Compound  Space group  System  Theory  Volume [A^3/atom]  experiment
monoclinic ordered Zr0.5Ti0.5Si  P21/m, No. 11  -  DFT (r2SCAN)  16.3  -
orthorhombic Sc3Se2S  Immm, No. 71  -  DFT-PBEsol  18.8  -
tetragonal Ta3Cr  P4/mmm, No. 123  biaxially strained by +2% in the (100) plane  DFT-PBEsol  16.3  -
triclinic C4F12P2  P-1, No. 2  at a pressure of 1.5 GPa  PET-MAD-S 1.6+D3(BJ) (machine-learned potential)  12.0  -
Nb3Ru4Cu  I4/mmm  -  DFT (r2SCAN)  15.0  -
tetragonal Ni2AuGa  P4/mmm, No. 123  biaxially strained by +1.2% in the (001) plane  PET-OMat-S (machine-learned potential)  13.5  -
trigonal RbIrS2  P-3m1, No. 164  -  PET-MAD-S 1.6 (machine-learned potential)  21.4  -
monoclinic ordered Mg0.25Cd0.25Zn0.5Se0.5S0.5  C2, No. 5  biaxially strained by -1.5% in the (001) plane  hybrid DFT (HSE06)  23.2  -
La3CoSn  Pm-3m  -  OFR2  28.6  -
monoclinic Mg2ZnCd3Se4Te2  Cm, No. 8  -  DFT-PBEsol  28.6  -
cubic ordered Sn0.125Si0.375Ge0.5  P-43m, No. 215  -  hybrid DFT (HSE06)  23.0  -
GaSb  -  -  DFT (r2SCAN)  28.8  -
hcp Ag  P63/mmc, No. 194  -  hybrid DFT (HSE06)  17.7  volume 17.81 Å³/atom (diffraction)
Pd2In3  P-3m1  -2.4% biaxial strain in the (0001) plane  hybrid DFT (HSE06)  19.6  -
hexagonal CsMgBr3  P63/mmc, No. 194  -  PET-OMAD-S+D3(BJ) (machine-learned potential)  29.6  -
tetragonal ZrNi2Si2  I4/mmm, No. 139  biaxially strained by -2.25% in the (110) plane  hybrid DFT (HSE06)  13.2  unstrained ZrNi2Si2 (I4/mmm): volume 13.61 Å³/atom (diffraction)